When Ga2B3P5 (Imm2, orthorhombic) (-1.2% strain applied along the [001] axis) is calculated with HSE06@PBE, the computed band-gap energy is 1.18 eV.

When sinoite (Si2N2O) ((010) plane strained biaxially by +2.4%) is calculated with HSE06@PBE, the computed band-gap energy is 6.06 eV.

When IrCo2 (Immm) is calculated with WC, the computed band-gap energy is 0.00 eV.

We ran DFT-r2SCAN on Pb3Hg3S2Se4 (P4mm) (on the lattice of Pb3Cd3S2Se4) and found that its computed band-gap energy is 0.00 eV.

We ran DFT (LDA) on CdI2-type TiTe2 and found that its computed band-gap energy is 0.00 eV. In experiments on it, the band gap is 0 eV (metallic, no gap).

We ran DFT (LDA) on ScCl (R-3m, rhombohedral) (lattice parameters set to YCl values) and found that its computed band-gap energy is 0.00 eV.

When ZrTiSn2Te8 (P2/m, monoclinic) ((100) plane strained biaxially by +0.8%) is calculated with DFT (LDA), the computed band-gap energy is 0.00 eV.

When Sr3ZrHf2O9 (P4/mmm, tetragonal) is calculated with DFT-PBEsol, the computed band-gap energy is 3.45 eV.

When SbAlNAs (P3m1, trigonal) (lattice parameters set to GaAlNAs values) is calculated with SCAN, the computed band-gap energy is 0.00 eV.

We ran HSE06@PBE on Sr2HfGeO6 (Fm-3m, cubic) (pressure: 5 GPa) and found that its computed band-gap energy is 6.81 eV.

When Mg2ZnO3 (P-3m1, trigonal) ((0001) plane strained biaxially by +2%) is calculated with GW (G0W0 from PBEsol), the computed band-gap energy is 4.97 eV.

We ran HSE06@PBE on Sn2PtS3Se3 (Cm) (+1.6% biaxial strain in the (001) plane) and found that its computed band-gap energy is 1.45 eV.

We ran DFT-HSE06 on SiGe (P2_1/m, monoclinic) ((001) plane strained biaxially by +1%) and found that its computed band-gap energy is 1.10 eV. In experiments on Si0.5Ge0.5 (alloy, amorphous), the optical gap is 1.45 eV (film, hydrogenated a-Si,Ge:H, about 50 at.% Ge, glow discharge, Tauc plot).

When AlBN2 (C2/m, monoclinic) is calculated with rev-vdW-DF2, the computed band-gap energy is 2.95 eV.

When LaBiAl2O6 (I-42m, tetragonal) is calculated with PBE+D3(BJ), the computed band-gap energy is 2.42 eV.

We ran DFT-HSE06 on WMoS4 (Pmn2_1, orthorhombic) and found that its computed band-gap energy is 0.00 eV. In experiments on WMoS4 (alloy, P63/mmc), the band gap is 1.4 eV (photoluminescence at ambient conditions).

We ran TPSS on Zr2AlN MAX phase ((0001) plane strained biaxially by +0.8%) and found that its computed band-gap energy is 0.00 eV.

We ran DFT-PBE on an isolated sheet of NbMoSe2Te2 (in-plane ε_xx = ε_yy = -1.5%) and found that its computed band-gap energy is 0.00 eV.

We ran HSE06@PBE on Li2BiSbF12 (P-1, triclinic) and found that its computed band-gap energy is 5.03 eV.

We ran DFT-HSE06 on Li5F3Cl2 (R-3m, rhombohedral) (pressure: 6 GPa) and found that its computed band-gap energy is 6.41 eV.

We ran GW (G0W0 from PBE) on AlB3N4 (Pm, monoclinic) and found that its computed band-gap energy is 4.13 eV.

When Cd3HgS3Se (P3m1, trigonal) is calculated with revPBE, the computed band-gap energy is 0.21 eV.

We ran DFT (LDA) on InGaP2 (Pmn2_1, orthorhombic) (+2% strain applied along the [100] axis) and found that its computed band-gap energy is 0.87 eV. When unstrained InGaP2 (phase not stated) is measured, the band gap is 1.86 eV (lattice-matched to GaAs; varies with ordering).

We ran DFT-PBEsol on an isolated sheet of HfSSe and found that its computed band-gap energy is 0.64 eV.